Calculated properties

TeO2 (Fdd2) / PBEsol (remark: doubtful: it relaxed to a cell whose proportions differ from the given one's by over 8%) / mean atomic volume: 15.6 A^3/atom; vs experiment: TeO2 (P41212): volume 14.66 Å³/atom (diffraction)
rhombohedral ordered PbS0.25Se0.5Te0.25 (R3m) / PBEsol / mean atomic volume: 28.9 A^3/atom
tetragonal Cu5GaAl2 intermetallic (I4/mmm) / r²SCAN / mean atomic volume: 12.5 A^3/atom
tetragonal BaMgPtGe2 (barium magnesium platinum germanide) (I-4m2) / SevenNet-0 (machine-learned potential) / mean atomic volume: 22.3 A^3/atom
tetragonal CaCo2Si2 (calcium cobalt silicide) (I4/mmm) / r²SCAN / mean atomic volume: 14.8 A^3/atom
orthorhombic CsRb2MgBr5 (cesium rubidium magnesium bromide) (Immm) / PBEsol / mean atomic volume: 36.1 A^3/atom
monoclinic I1 Te1 V1 (P21/m) / rev-vdW-DF2 / mean atomic volume: 28.4 A^3/atom
tetragonal ordered Mg0.25Hg0.25Zn0.5Te (I-42m) / PET-OMat-S+D3(BJ) (machine-learned potential) / mean atomic volume: 31.0 A^3/atom
tetragonal ordered Ba2Ga3Al4Si0.5Ge0.5 (I-42m) / PBEsol / mean atomic volume: 22.0 A^3/atom
monoclinic S1 Se1 Te1 Zn3 (Cc) / PBEsol / mean atomic volume: 22.8 A^3/atom
tetragonal La3Cr2N6 (lanthanum chromium nitride) (I4/mmm) / PET-OMat-S (machine-learned potential) / mean atomic volume: 13.5 A^3/atom
CoCrP2 (Pmc21) / MACE-MPA-0 (machine-learned potential) / mean atomic volume: 11.9 A^3/atom